Computed values

monoclinic strontium aluminum arsenide (Sr3Al2As4) in C2/c by MACE-MPA-0 (machine-learned potential) → formation energy from the elements -1.0 eV atom⁻¹
quaternary Heusler CoCrFeGa by SCAN (remark: doubtful: the cells may be in different spin or electronic states, so their differences needn't come from the stated change) → density of states within about 0.2 eV of the Fermi energy 1.120 states/eV per atom, ⟨vF⟩ 2.038 10⁵ m/s, spin polarisation near the Fermi level -15.54 %, maximum atom-resolved spin moment 2.163 Bohr magnetons
hexagonal lead strontium tantalum oxide (Pb3SrTa2O9) in P63/m by HSE → density 8.393 g cm⁻³, nearest-neighbor distance averaged over all atoms 2.103 angstrom, a 5.931 angstrom, c lattice constant 15.78 angstrom, mean nearest-neighbour (NN) distance of lead for a coordination number of 6 2.644 angstrom
orthorhombic LaCd intermetallic in Cmcm by r²SCAN (remark: without LO-TO splitting) → highest-frequency Γ mode without LO–TO splitting 137 1/cm
orthorhombic NbCuNi6 intermetallic in Cmmm, at 4 GPa by r²SCAN (remark: without LO-TO splitting) → highest-frequency Γ mode without LO–TO splitting 287 1/cm
cubic HfNb3 intermetallic in Fm-3m by GGA-PBEsol → density of states within about 0.2 eV of the Fermi energy 1.627 states/eV per atom, ⟨vF⟩ 4.601 10⁵ m/s, Voigt–Reuss–Hill shear modulus 29.46 GPa, isotropic Young's modulus in the Voigt–Reuss–Hill (VRH) scheme 83.25 GPa, elastic constant C11 211.0 GPa, elastic constant C12 133.5 GPa
tetragonal ordered Mg0.25Zn0.25Hg0.5S in I-42m by PET-OMAD-S (machine-learned potential) → bulk modulus K 62 GPa
YSi2NbO8 in I-4 by PET-OMat-S+D3(BJ) (machine-learned potential) (remark: without LO-TO splitting) → highest-frequency Γ mode without LO–TO splitting 854 1/cm
monoclinic Al5As3In2N4 in Cm by OFR2 → calculated E_gap 0.0 eV
monoclinic CGa3GeN3 in Pm, on the lattice of Ga3SiCN3 by HSE → calculated E_gap 3.5 eV
trigonal Cd4Se5TeZn2 in P3m1 by HISS+SOC → volume 28 Å^3/atom
monoclinic ordered Sr0.5Ca0.5N2 in C2 by HSE03 (remark: without LO-TO splitting) → highest-frequency Γ mode without LO–TO splitting 1660 1/cm
tetragonal ZrGaAl2 intermetallic in I4/mmm by MACE-MPA-0 (machine-learned potential) → bulk modulus K 96 GPa
Li2AlIrO4 in P2/m, +2% biaxial strain in the (100) plane, other dimensions held by GGA-PBEsol → elastic strain energy 9.190 meV atom⁻¹, half-trace of the in-plane stress tensor (compression negative) 7.966 GPa
tetragonal Ta5V intermetallic in P4/mmm by HSE (remark: without LO-TO splitting) → highest-frequency Γ mode without LO–TO splitting 215 1/cm
tetragonal Cu2HgS4Si in I-42m by GGA-PBEsol → directionally averaged hole effective mass (harmonic mean) 0.326 m0, Voigt–Reuss–Hill shear modulus 30.44 GPa, isotropic Young's modulus in the Voigt–Reuss–Hill (VRH) scheme 81.59 GPa, elastic constant C11 112.8 GPa, elastic constant C12 75.45 GPa, elastic constant C13 71.31 GPa
orthorhombic Rh3In4 intermetallic in Cmmm by HSE → density of states within about 0.2 eV of the Fermi energy 0.353 states/eV per atom
galena (PbS) in Fm-3m by PET-MAD-S 1.6 (machine-learned potential) (remark: without LO-TO splitting) → highest-frequency Γ mode without LO–TO splitting 72 1/cm [observed: highest zone-centre phonon 65 cm⁻¹ (at 300 K)]
rhombohedral niobium tungsten boride (Nb2WB6) in R-3m, on the lattice of Mo2WB6 by r²SCAN → density of states within about 0.2 eV of the Fermi energy 0.381 states/eV per atom
monoclinic HfSSe3Sn in Cm by rVV10 (remark: doubtful) → electron band mass 0.53 m0
BaPtNi in Imma by HSE → density of states within about 0.4 eV of the Fermi energy 0.282 states/eV per atom, maximum zone-centre phonon frequency ω_max of the modelled cell 165.0 1/cm
tetragonal strontium silver selenide (SrAg2Se2) in I4/mmm by PET-OMAD-S+D3(BJ) (machine-learned potential) → elastic constant C44 20.60 GPa, Poisson's ratio (Hill) 0.303, longitudinal wave velocity of the polycrystalline aggregate 3.637 km/s, transverse wave speed cT in a polycrystalline solid 1.933 km/s, Debye temperature ΘD from the average sound velocity 231.5 K
rhombohedral AsCuSeSi in R3m by r²SCAN → volume 21 Å^3/atom
half-Heusler IrSbTi by r²SCAN → a 6.139 angstrom, density 10.39 g cm⁻³, nearest-neighbor distance averaged over all atoms 2.658 angstrom, d_min(Ti–first shell) 2.658 angstrom, distance from Ti to its farthest first-shell neighbor 2.658 angstrom